Calculated properties

Fe4Co3Ni intermetallic (Cmmm, no. 65) (+0.75% uniaxial strain parallel to [010]) was studied in SevenNet-0 (machine-learned potential) (remark: doubtful: it relaxed to a cell whose proportions differ from the given one's by over 8%), where its average volume per atom equals 11.5 Å³/atom.
Within PET-MAD-S 1.6 (machine-learned potential), B5N3P2 (R3m, no. 160) is found to have a bulk modulus B0 of 239 GPa.
Within GGA-PBEsol, DyFeCo4 intermetallic (P-6m2, no. 187) (biaxial ε∥ = -0.5%, (0001) plane) is found to have a magnetization M of 2.11 Bohr magnetons per atom.
Within PET-MAD-S 1.6 (machine-learned potential), B4NP3 (R3m) is found to have a lowest q = 0 optical phonon frequency ν_opt (minus sign if imaginary) of 181.7 cm⁻¹.
the zirconium hafnium carbide Zr2HfC3 (P-3m1, no. 164) was studied in GGA-PBE, where its formation energy equals -0.95 eV atom⁻¹.
Within rev-vdW-DF2, As2CoAlO6 (Pmm2, no. 25) is found to have a largest local spin magnetic moment μ_spin of 2.760 Bohr magnetons.
Within GGA-PBEsol, tetragonal CaTiO3 perovskite is found to have a highest phonon frequency at q = 0 for the cell used in the calculation of 827.1 cm⁻¹.
Within HSE03, a sheet of MnCl3 is found to have a largest local spin magnetic moment μ_spin of 4.523 Bohr magnetons.
SiGe (Pmma, no. 51) (biaxial ε∥ = +2%, (010) plane) was studied in MACE-MPA-0 (machine-learned potential), where its ΔE vs. the undeformed cell equals 8.671 meV per atom and its average in-plane normal stress (+ tensile, − compressive) equals 3.105 GPa.
WMoPt3Al7 intermetallic (P312, no. 149) was studied in r²SCAN, where its average volume per atom equals 15.0 Å³/atom.
Within HSE06@PBE, a two-dimensional crystal of Pt4SeS7 (in-plane εxx = εyy = +2%) (remark: doubtful) is found to have an ionization potential (IP) of 6.83 eV.
MnO2 (Fd-3m) was studied in HSE, where its magnetization M equals 1.00 Bohr magnetons per atom.
RuAl2 (I4/mmm) was studied in GGA-PBEsol, where its second-order elastic constant C44 equals 173.5 GPa, its isotropic Poisson ratio (VRH) equals 0.213, its polycrystalline P-wave velocity equals 7.451 km s⁻¹, its polycrystalline shear wave velocity equals 4.502 km s⁻¹ and its θD from the mean sound velocity equals 619.5 K. When RuAl2 (orthorhombic TiSi2 type, Fddd) is measured, the Debye temperature is 520 K (ceramic, from elastic constants, ultrasonic pulse echo).
WSeS (P-6m2, no. 187) (-1.5% uniaxial strain parallel to [11-20]) was studied in GFN1-xTB (tight binding), where its hole effective mass mh* harmonically averaged over directions equals 0.747 m₀, its ΔE vs. the undeformed cell equals 2.481 meV per atom and its stress along the uniaxial loading direction (positive for tension) equals -3.027 GPa.
Within LDA+U, Sr3HfTiO7 (I4mm) (-1.2% biaxial strain in the (001) plane) is found to have a theoretical energy band gap of 2.19 eV.
Within MACE-MPA-0 (machine-learned potential), Fe3Co2Ni intermetallic (P-3m1, no. 164) is found to have a lowest q = 0 optical phonon frequency ν_opt (minus sign if imaginary) of 129.9 cm⁻¹.
Within DFT-LDA, GeSnBr4 (P4/nmm, no. 129) is found to have a hole effective mass mh* harmonically averaged over directions of 0.357 m₀.
Within MACE-MPA-0 (machine-learned potential), the gallium aluminum antimonide GaAl2Sb3 (I-4m2, no. 119) (+0.5% uniaxial strain parallel to [001]) is found to have an average volume per atom of 29.9 Å³/atom.
the aluminum gallium nitride AlGaN2 (Pmma, no. 51) was studied in MACE-MPA-0 (machine-learned potential) (remark: doubtful: it includes the strain energy of another functional's geometry), where its formation energy equals -0.51 eV atom⁻¹.
Within r²SCAN, the rubidium iron tin oxide RbFeSn3O8 (Cm, no. 8) is found to have a magnetization M of 0.00 Bohr magnetons per atom.
Within optB88-vdW, InAl4BN6 (P3m1) (remark: doubtful: it includes the strain energy of another functional's geometry) is found to have a formation energy of -1.14 eV atom⁻¹.
Within GGA-PBEsol, rock-salt LaSb is found to have a DOS within ~0.4 eV of EF of 0.205 states/eV per atom.
Within HSE06@PBE, a two-dimensional crystal of MoSSe (in-plane εxx = εyy = +0.5%) (remark: doubtful) is found to have an electron affinity of 4.15 eV.
Within GGA-PBE, Ge3Si3N8 (Pm) (+1.2% biaxial strain in the (100) plane) (remark: doubtful) is found to have a ΔE vs. the undeformed cell of 3.299 meV per atom.